Q: What does r2SCAN+rVV10 give for the (11-26) surface of AsTe3 (R-3m, #166)?
A: The surface energy is 0.2 J/m2.

Task: estimate the DFT (r2SCAN) result for Cu5Pt2 (C2/m, #12).
Answer: volume 13 A^3/atom

Q: What does r2SCAN+rVV10 give for rock-salt yttrium monotelluride?
A: The theoretical density is 6.22 g/cc, the formation energy with respect to competing phases is 35 meV/atom, the cohesive energy (E_coh) is 4.97 eV per atom and the density of states at the Fermi level is 0.56 per eV per atom.

Q: What does r2SCAN+U+rVV10 give for Br2Cl3Mo (P-1, #2)?
A: The volume is 27 A^3/atom.

Q: What does DFT (r2SCAN) give for the (110) surface of CoSn2 (cobalt distannide) (I4/mcm, #140)?
A: The surface energy is 0.7 J/m2.

Task: estimate the DFT (r2SCAN) result for Zr2Si (dizirconium silicide) (I4/mcm, #140).
Answer: theoretical density 6.01 g/cc, formation energy with respect to competing phases -46 meV/atom and density of states at the Fermi level 0.44 per eV per atom
In experiments on Zr2Si (I4/mcm), the density is 5.8 g/cm³.

Q: What does DFT (r2SCAN) give for Co2FeMn (P4/mmm, #123)?
A: The magnetization M is 2.3 μB per atom.

Q: What does hybrid DFT (HSE06) give for GdO(NO3) (gadolinium oxynitrate) (P-421m, #113)?
A: The volume is 15 A^3/atom.

Q: What does r2SCAN+rVV10, with independent particles give for Y4AsTe3 (Cmmm)?
A: The film extinction coefficient at 193 nm is 2.10, the index of refraction of the film at 193 nm is 1.79 and the thickness for OD 3 at 193 nm is 51 nm.

Task: estimate the hybrid DFT (HSE06) result for Li2CaGeO4 (lithium calcium germanate) (I-42m, #121).
Answer: total (electronic + ionic) dielectric constant 10

Task: estimate the DFT (r2SCAN) result for AgAlCd2Te4 (I-42m, #121).
Answer: e-ph coupling parameter for 0.1 doped holes per atom using the r²SCAN functional 0.53, Allen–Dynes log-average phonon frequency (0.1 holes/atom, r2SCAN) 6.9 meV, Tc (anisotropic, r2SCAN, 0.1 holes/atom) 1.1 K and superconducting critical temperature Tc at a hole concentration of 0.1 per atom in r2SCAN 1.0 K

Task: estimate the DFT (r2SCAN) result for the (11-1) surface of Cu2Se2SnTe2Zn (C2, #5).
Answer: surface energy 0.4 J/m2

Task: estimate the r2SCANh result for hexagonal Li2O2 (P63/mmc).
Answer: volume 8 A^3/atom
As measured, it has a volume of 8.37 Å³/atom (diffraction).

Q: What does DFT (r2SCAN) give for CaCd2Sb2 (P-3m1, #164) (temperature: 300)?
A: The lattice thermal conductivity along the c axis at 300 K (BTE, r2SCAN) is 1.55 W/(m·K).
In the lab, CaCd2Sb2 (P-3m1) shows a thermal conductivity of 1.06 W/(m K) (295 K, less the electrons' part, measured total less a negligible Wiedemann-Franz part).

Q: What does DFT (r2SCAN) give for the (01-13) surface of Ta4MoC4 (P3m1)?
A: The surface energy is 1.8 J/m2.

Task: estimate the r2SCAN+rVV10 result for AgHg3Lu4 (I4/mmm, #139).
Answer: bulk elastic modulus 86 GPa

Q: What does PBEsol, Reuss's bound at 300 K give for AlFe4Zr (F-43m, #216)?
A: The bulk modulus in the Reuss approximation at 300 K calculated with the PBEsol functional is 179.4 GPa.

Q: What does Boltzmann equation in r2SCAN+rVV10 give for HgTe3Zn2 (Cc, #9)?
A: The fractional contribution of intermode tunnelling to κph at T = 300 K from the phonon Boltzmann equation in r2SCAN is 6.10 %, the κL anisotropy (max/min) at 300 K from the r²SCAN phonon BTE is 1.27, the smallest principal value of the lattice thermal conductivity tensor at 300 K from the Boltzmann transport equation with r²SCAN is 1.46 W/(m·K), the mean phonon Γ/ω at 300 K (r2SCAN BTE) is 2.41 %, the r2SCAN BTE lattice thermal conductivity at 300 K, averaged over x, y and z is 1.67 W/(m·K) and the orientationally averaged lattice contribution to the thermal conductivity for a crystallite size of 20 nm at 300 K (vdW-corrected r2SCAN) is 0.640 W/(m·K).

Task: estimate the DFT (r2SCAN) result for PrPt2 (Fd-3m, #227).
Answer: formation energy from the elements -1.1 eV per atom

Q: What does r2SCAN, from the Fermi surface give for Fe3Ga4 (C2/m, #12)?
A: The average Drude plasma frequency is 1.50 eV.

Q: What does r2SCAN+rVV10 give for PtSeS (P3m1)?
A: The theoretical density is 8.55 g/cc, the formation energy with respect to competing phases is 11 meV/atom and the cohesive energy (E_coh) is 4.40 eV per atom.

Q: What does r2SCAN+rVV10 give for SiSe2 (silicon(IV) selenide) (P21/c, #14)?
A: The volume is 28 A^3/atom.
When SiSe2 (Ibam) is measured, the volume is 28.28 Å³/atom (diffraction).

Task: estimate the DFT (r2SCAN) result for ordered Hf0.5Ti0.5C (R-3m, #166).
Answer: volume 11 A^3/atom

Q: What does Boltzmann equation in r2SCAN+rVV10 give for SnGe3Te4 (R3m)?
A: The fractional contribution of intermode tunnelling to κph at T = 300 K from the phonon Boltzmann equation in r2SCAN is 8.00 %, the κL anisotropy (max/min) at 300 K from the r²SCAN phonon BTE is 1.23, the smallest principal value of the lattice thermal conductivity tensor at 300 K from the Boltzmann transport equation with r²SCAN is 2.03 W/(m·K), the mean phonon Γ/ω at 300 K (r2SCAN BTE) is 2.10 % and the average lattice thermal conductivity at 300 K (r2SCAN+rVV10) is 2.35 W/(m·K).

Q: What does Boltzmann equation in r2SCAN give for Al2Ca3O12SiSn2 (I41/acd, #142)?
A: The fractional contribution of intermode tunnelling to κph at T = 300 K from the phonon Boltzmann equation in r2SCAN is 12.28 %, the κL anisotropy (max/min) at 300 K from the r²SCAN phonon BTE is 1.10, the smallest principal value of the lattice thermal conductivity tensor at 300 K from the Boltzmann transport equation with r²SCAN is 6.64 W/(m·K), the mean phonon Γ/ω at 300 K (r2SCAN BTE) is 1.04 % and the average κL (r2SCAN, 300 K) is 6.85 W/(m·K).

Task: estimate the DFT (r2SCAN) result for TaW3 (Immm).
Answer: theoretical density 18.62 g/cc, formation energy with respect to competing phases 5 meV/atom, cohesive energy (E_coh) 8.06 eV per atom and density of states at the Fermi level 0.34 per eV per atom

Q: What does DFT (r2SCAN) give for Ag2Ga2SeS3 (C2)?
A: The theoretical density is 4.94 g/cc, the formation energy with respect to competing phases is 3 meV/atom and the cohesive energy (E_coh) is 3.45 eV per atom.

Task: estimate the an independent-particle absorption spectrum (r2SCAN, shifted to HSE06's gap) result for HfZr2N4 (Cmcm).
Answer: calculated absorption onset offset E_onset − Eg 0.80 eV, birefringence at a wavelength of 589 nm 0.523 and 589 nm refractive index 3.33

Q: What does DFT (r2SCAN) give for CoTc8 (I4/mmm, #139)?
A: The theoretical density is 11.03 g/cc, the formation energy with respect to competing phases is 187 meV/atom, the cohesive energy (E_coh) is 5.90 eV per atom and the density of states at the Fermi level is 1.03 per eV per atom.

Q: What does DFT (r2SCAN) give for LiMg2Ga (Fm-3m)?
A: The magnetization M is 0.0 μB per atom.

Q: What does PBEsol, Reuss's bound at 300 K give for O3SrZn2 (Cmc21, #36)?
A: The bulk modulus in the Reuss approximation at 300 K calculated with the PBEsol functional is 107.4 GPa.

Task: estimate the r2SCAN, harmonic result for CaCu5 (P6/mmm, #191) (element: Ca).
Answer: 1D u_rms(Ca) at 298 K (r2SCAN) 0.101 angstrom